Simulation summary

PET-OMAD-S (machine-learned potential) gives Sr3Sb2O8 (space group R-3m) (+2% biaxial strain in the (0001) plane, other dimensions held) a strain energy per atom of 5.615 meV atom⁻¹ and a half-trace of the in-plane stress tensor (compression negative) of 2.758 GPa.
HSE06+D3(BJ) gives triclinic C32H34N2O2S2 (space group No. 2) (at 3 GPa) (remark: doubtful: the cell isn't fully relaxed) a calculated smallest valence-to-conduction band gap at the same k-point of 1.615 eV and a hole conductivity effective mass (directional harmonic mean) of 7.486 mₑ.
r2SCAN predicts that monoclinic Cd3SnTe3S (space group No. 8) has a ΔE_f of -0.44 eV/atom.
LDA gives Co3PtN (space group P-4m2) (remark: not the ground state) a density of states within about 0.4 eV of the Fermi energy of 1.755 states/eV per atom and a largest on-site spin moment of 0.858 μ_B.
r2SCAN predicts that tetragonal CsPbBr3 (biaxially strained by +1.2% in the (001) plane) has a hole conductivity effective mass (directional harmonic mean) of 0.238 mₑ, a strain energy per atom of 1.127 meV atom⁻¹ and a half-trace of the in-plane stress tensor (compression negative) of 0.403 GPa. Experimentally, unstrained CsPbBr3 (Pnma) has a hole mass of 0.24 m_e (single crystal, angle-resolved photoelectron spectroscopy).
PET-MAD-S 1.6+D3(BJ) (machine-learned potential) predicts that triclinic C4H5BrN2O (space group No. 2) (at 1 GPa) has an average volume per atom of 9.9 Å^3/atom. Experiment gives C4H5BrN2O (P-1) at ambient pressure a volume of 11.53 Å³/atom (293 K, diffraction).
PBEsol gives monoclinic TaNb4TiC3 (space group No. 8) a density of states within about 0.2 eV of the Fermi energy of 0.329 states/eV per atom.
PET-OMAD-S (machine-learned potential) gives R-phase NiTi (space group No. 147) an average volume per atom of 13.1 Å^3/atom. In the lab, NiTi (P-3) shows a volume of 13.66 Å³/atom (diffraction).
r2SCAN predicts that Ti5Nb (space group Amm2) (-2% uniaxial strain along [001]) has a maximum distance from Nb to its first-shell neighbors of 3.578 angstrom and a mean lateral strain ε_lat of 0.739 %.
PBEsol predicts that Ti5WRe4 (space group P4/mmm) (at 4 GPa) has a density of states within about 0.2 eV of the Fermi energy of 0.932 states/eV per atom, a modulus of rigidity (Hill average) of 74.70 GPa, an E_Hill of 203.9 GPa, an elastic stiffness coefficient c11 of 367.1 GPa, an elastic stiffness coefficient c12 of 191.0 GPa and an elastic stiffness coefficient c13 of 200.5 GPa.
PET-OMat-S (machine-learned potential) predicts that Sr2CaMgCl8 (space group Cmmm) has an average volume per atom of 29.8 Å^3/atom.
rMS-RPBEl predicts that hexagonal Sc3Ga (space group No. 194) has an average volume per atom of 21.7 Å^3/atom.
MACE-MPA-0 (machine-learned potential) predicts that Ta3NbMo2 (space group I4/mmm) (+1% biaxial strain in the (001) plane, other dimensions held) has a strain energy per atom of 5.741 meV atom⁻¹ and a half-trace of the in-plane stress tensor (compression negative) of 5.179 GPa.
HSE06+D3 predicts that HfZr2Se6 (space group P-31c) has a volumetric mass density of 5.968 g/cm3, an average nearest-neighbor distance of 2.666 angstrom, an a-axis length of 6.514 angstrom and a cell length c of 12.64 angstrom.
r2SCAN+D3(BJ) gives monoclinic C5H12N2S (space group No. 14) (at 2 GPa) a calculated electronic band gap of 4.20 eV.
SOGGA gives monoclinic C26H12Br4GaS14 (space group No. 11) (biaxially strained by +1.6% in the (001) plane) a density of states within about 0.4 eV of the Fermi energy of 0.060 states/eV per atom.
r2SCAN gives orthorhombic Rb2FeSe2 (space group No. 72) an average volume per atom of 31.9 Å^3/atom.
Stillinger-Weber (force field) gives monoclinic Cd2Zn2Se3Te (space group No. 5) a modulus of rigidity (Hill average) of 30.12 GPa, an E_Hill of 77.48 GPa, a Poisson's ratio from the Hill-averaged bulk and shear moduli of 0.286, a longitudinal sound speed in the polycrystalline material of 4.230 km s⁻¹, an aggregate shear-wave velocity V_S of 2.315 km s⁻¹ and a Debye temperature from elastic constants of 257.5 K.
LDA gives hexagonal close-packed Ti (sheared by +4.5% between the [0001] and [11-20] axes) an average Fermi velocity of 2.477 10⁵ m/s.
MACE-MPA-0 (machine-learned potential) predicts that TlRbLi2Te2 (space group P4mm) has an average volume per atom of 32.1 Å^3/atom.
HSE06 predicts that tetragonal La4ZrN5 (space group No. 87) has a ΔE_f of -1.43 eV/atom.
PET-OMAD-S (machine-learned potential) predicts that monoclinic Cs2Hg2S3 (space group No. 12) has a lowest Γ-point phonon frequency excluding acoustic modes (imaginary reported as negative) of -32.83 cm-1.
HSE06 predicts that tetragonal UPdSb2 (space group No. 129) (biaxially strained by +3% in the (001) plane) has a net spin moment of 0.00 μB/atom.
PBEsol gives cubic SrMnIn3 (space group No. 221) a compression modulus of 52 GPa.
PBEsol predicts that FeB-type ZrGe has an average volume per atom of 18.3 Å^3/atom.
r2SCAN+D3(BJ) predicts that trigonal TaTi2Se4Te2 (space group No. 156) (biaxially strained by -2% in the (0001) plane) has an a-axis length of 3.480 angstrom, a cell length c of 20.36 angstrom, a volumetric mass density of 6.593 g/cm3, an average nearest-neighbor distance of 2.631 angstrom, a shortest Ti–X distance (X in the first shell) of 2.560 angstrom and a maximum distance from Ti to its first-shell neighbors of 2.572 angstrom.
HSE06 predicts that cubic ZrRuCoGa (space group No. 216) has a lowest Γ-point phonon frequency excluding acoustic modes (imaginary reported as negative) of 195.1 cm-1.
HSE06 predicts that Sc3AlGaN5 (space group Imm2) has a volumetric mass density of 4.793 g/cm3, an average nearest-neighbor distance of 2.139 angstrom, an a-axis length of 3.078 angstrom, a unit cell dimension b of 4.420 angstrom, a cell length c of 15.36 angstrom and a mean Al-site bond distance (CN = 6) of 2.142 angstrom.
AK13 gives K2BaIrO4 (space group I-4m2) a largest on-site spin moment of 1.746 μ_B.
PBEsol+DMFT predicts that orthorhombic MoCu3S4 (space group No. 46) has a largest screened d-shell local moment in the paramagnetic phase of 0.263 μ_B, an instantaneous d-shell moment (maximum over sites) of 1.792 μ_B and a quasiparticle mass enhancement of 1.108.
r2SCAN+D3(BJ) predicts that 3R-NbS2 (+1% uniaxial deformation along [11-20]) has an average volume per atom of 19.5 Å^3/atom.
PBEsol predicts that U2Co3Si (space group P63/mmc) has an a-axis length of 5.037 angstrom, a cell length c of 7.436 angstrom, a volumetric mass density of 13.84 g/cm3, an average nearest-neighbor distance of 2.461 angstrom, a shortest Co–X distance (X in the first shell) of 2.362 angstrom and a maximum distance from Co to its first-shell neighbors of 2.848 angstrom. In the lab, it shows a = 5.139, c = 7.585 Å (MgZn2 type).